Computed values

With r2SCAN, we obtain for La₂CrO₆ [C2/c, No. 15] a volume of 14 Å³/atom. In experiments on it, the volume is 14.26 Å³/atom (diffraction).